Computed values

| formula | symmetry | functional | result | lab value |
|---|---|---|---|---|
| NaCd11Zn11BO24 | P1 | B3LYP | computed least direct gap 2.04 eV; density 5.89 g/cm³ | - |
| Ba4Nb6O19 | I23 | HSE06 | computed least direct gap 2.63 eV | - |
| GaAl2As2P | Cmc21 | HSE06 | computed least direct gap 2.37 eV; density 3.82 g/cm³; energy above competing phases 21 meV/atom | - |
| ZrBr2 | P-1 | HSE06 | computed least direct gap 1.12 eV | - |
| Sr4Zn2Sb2S3 | P-3m1 | r2SCAN+rVV10 | computed least direct gap 0.70 eV | - |
| Y14H3O14F11 | R3 | HSE06 | computed least direct gap 5.84 eV | - |
| RbY2AsTe2 | P-3m1 | HSE06 | computed least direct gap 1.80 eV; computed band gap with spin-orbit coupling 0.37 eV | - |
| zircon-type LuVO4 | I41/amd | HSE06 | computed least direct gap 4.59 eV; density 6.26 g/cm³; energy above competing phases -192 meV/atom | band gap = 3.76 eV (optical absorption), density = 6.23 g/cm³ (zircon type) |
| InP3N6 | I-42d | HSE06 | computed least direct gap 4.62 eV; computed band gap with spin-orbit coupling 4.53 eV | - |
| half-Heusler ScRhTe | - | r2SCAN+rVV10 | computed least direct gap 0.89 eV | - |
| Mg2NiF6 | P42/mnm | HSE06 | computed least direct gap 6.65 eV | - |
| Sr2Pt(OH)2S2 | P21/c | HSE06 | computed least direct gap 3.09 eV | - |